Simulation summary

ZnCdS2 (P3m1, #156)
functional: DFT (PBE)
remark: without LO-TO splitting
highest zone-center phonon frequency: 308 cm-1

Pd6TiGe3Si3 (P-6m2, #187)
functional: PET-OMat-S (machine-learned potential)
remark: without LO-TO splitting
highest zone-center phonon frequency: 369 cm-1

ZnAgPt2 (Pmmm, #47), +2% biaxial strain in the (100) plane, other dimensions held
functional: PET-MAD-S 1.6 (machine-learned potential)
remark: without LO-TO splitting
highest zone-center phonon frequency: 171 cm-1

orthorhombic perovskite barium titanate
functional: DFT (PBEsol)
remark: without LO-TO splitting
highest zone-center phonon frequency: 520 cm-1
experiment: highest zone-centre phonon = 532 cm⁻¹ (Raman scattering)

Sn2PdAu (P-3m1, #164), on the lattice of AuCuSn2
functional: DFT (PBE)
remark: without LO-TO splitting
highest zone-center phonon frequency: 229 cm-1

AlGa2P3 (I-4m2, #119), -1.5% biaxial strain in the (001) plane
functional: GFN1-xTB (tight binding)
remark: without LO-TO splitting
highest zone-center phonon frequency: 396 cm-1

Mn4Li4PAs3 (P4mm, #99)
functional: PET-OMat-S (machine-learned potential)
remark: without LO-TO splitting
highest zone-center phonon frequency: 396 cm-1

GaAs (gallium arsenide)
functional: DFT (PBEsol)
remark: without LO-TO splitting
highest zone-center phonon frequency: 263 cm-1
experiment: highest zone-centre phonon = 267.5 cm⁻¹ (zone-centre TO phonon)

TiTaNb5N7 (Cm)
functional: MACE-MPA-0 (machine-learned potential)
remark: without LO-TO splitting
highest zone-center phonon frequency: 546 cm-1

Pb5S4Se (I-4m2)
functional: RPBE
remark: without LO-TO splitting
highest zone-center phonon frequency: 214 cm-1

AlInSb2 (P-4m2, #115), at 8 GPa
functional: WC
remark: without LO-TO splitting
highest zone-center phonon frequency: 353 cm-1

AlInNSb (Pmm2)
functional: DFT (PBEsol)
remark: without LO-TO splitting
highest zone-center phonon frequency: 726 cm-1

WS2 (tungsten disulfide), isolated sheet
functional: Stillinger-Weber (force field)
remark: without LO-TO splitting
highest zone-center phonon frequency: 486 cm-1

AgAuBr2 (R-3m)
functional: PET-OMat-S (machine-learned potential)
remark: without LO-TO splitting
highest zone-center phonon frequency: 122 cm-1

MnK6Cl8 (Fm-3m, #225)
functional: PET-OMat-S (machine-learned potential)
remark: without LO-TO splitting
highest zone-center phonon frequency: 186 cm-1

γ-CuBr (F-43m), +1% uniaxial strain along [111]
functional: PBE+D3(BJ)
remark: without LO-TO splitting
highest zone-center phonon frequency: 155 cm-1
experiment: unstrained CuBr (F-43m): highest zone-centre phonon = 138 cm⁻¹ (single crystal, 80 K, Raman)

Ru4SiGe3 (R3, #146)
functional: DFT (PBEsol)
remark: without LO-TO splitting
highest zone-center phonon frequency: 410 cm-1

Hg2SSe (P3m1)
functional: PET-MAD-S 1.6 (machine-learned potential)
remark: without LO-TO splitting
highest zone-center phonon frequency: 238 cm-1

Sb2Te3 (R-3m), -1.5% uniaxial strain along [11-20]
functional: PBE+D3(BJ)
remark: without LO-TO splitting
highest zone-center phonon frequency: 170 cm-1
experiment: unstrained Sb2Te3 (rhombohedral, R-3m): highest zone-centre phonon = 165 cm⁻¹ (Raman spectroscopy)

WCrNaS4 (P2/m, #10)
functional: MACE-MPA-0 (machine-learned potential)
remark: without LO-TO splitting
highest zone-center phonon frequency: 349 cm-1

AlBO3 (aluminum orthoborate) (R-3c, #167), on the lattice of CrBO3
functional: DFT (PBEsol)
remark: without LO-TO splitting
highest zone-center phonon frequency: 1186 cm-1

ZnHgSeTe (Pmm2), +1% biaxial strain in the (100) plane, other dimensions held
functional: DFT (PBE)
remark: without LO-TO splitting
highest zone-center phonon frequency: 164 cm-1

marcasite iron disulfide, -0.8% uniaxial strain along [001]
functional: DFT (PBE)
remark: without LO-TO splitting
highest zone-center phonon frequency: 464 cm-1
experiment: unstrained FeS2 (Pnnm): highest zone-centre phonon = 455 cm⁻¹ (Raman scattering)

ScCl3 (scandium chloride) (R-3, #148)
functional: r2SCAN+rVV10
remark: without LO-TO splitting
highest zone-center phonon frequency: 358 cm-1